Computed values

crystal & space group & functional & remark & result & lab value \\
\hline
Gd4Bi2O & Pmmn & r2SCAN+rVV10 & - & maximum local magnetic moment 7.34 Bohr magnetons; μ0M 0.00 T; magnitude of the spin polarisation of the Fermi-level density of states 0.00 %; energy of the lowest non-ferromagnetic order relative to the ferromagnetic state -15 meV per magnetic atom & - \\
Ti4RuO2 & I4/mmm & DFT-r2SCAN & - & maximum local magnetic moment 0.58 Bohr magnetons; μ0M 0.00 T; magnitude of the spin polarisation of the Fermi-level density of states 0.00 %; energy of the lowest non-ferromagnetic order relative to the ferromagnetic state -23 meV per magnetic atom & - \\
Mn9Au2Al5 & P4mm & DFT-r2SCAN & - & maximum local magnetic moment 3.89 Bohr magnetons; μ0M 0.50 T; magnitude of the spin polarisation of the Fermi-level density of states 2 %; energy of the lowest non-ferromagnetic order relative to the ferromagnetic state -66 meV per magnetic atom & - \\
rhombohedral CaPaSb2 & R-3m & DFT-r2SCAN & the magnetic order is undecided & maximum local magnetic moment 1.04 Bohr magnetons; μ0M 0.00 T; magnitude of the spin polarisation of the Fermi-level density of states 0.00 %; energy of the lowest non-ferromagnetic order relative to the ferromagnetic state -1 meV per magnetic atom & - \\
MnZn5In11AlSn6Sb24 & P1 & DFT-r2SCAN & - & maximum local magnetic moment 4.29 Bohr magnetons; μ0M 0.00 T; energy of the lowest non-ferromagnetic order relative to the ferromagnetic state -3 meV per magnetic atom & - \\
rhombohedral Co2RhIr & R3m & DFT-r2SCAN & - & maximum local magnetic moment 2.10 Bohr magnetons; μ0M 0.00 T; magnitude of the spin polarisation of the Fermi-level density of states 0.00 %; energy of the lowest non-ferromagnetic order relative to the ferromagnetic state -28 meV per magnetic atom & - \\
monoclinic Cs2InCr2HfSe8 & C2/m & DFT-r2SCAN & - & maximum local magnetic moment 2.91 Bohr magnetons; μ0M 0.00 T; magnitude of the spin polarisation of the Fermi-level density of states 0.00 %; energy of the lowest non-ferromagnetic order relative to the ferromagnetic state -5 meV per magnetic atom & - \\
tetragonal Mn2CoSb & P4/nmm & DFT-r2SCAN & - & maximum local magnetic moment 3.76 Bohr magnetons; μ0M 0.38 T; magnitude of the spin polarisation of the Fermi-level density of states 51 %; energy of the lowest non-ferromagnetic order relative to the ferromagnetic state -69 meV per magnetic atom & Mn2CoSb (F-43m): saturation moment per atom 0.98 μB (polycrystal, 5 K, SQUID) \\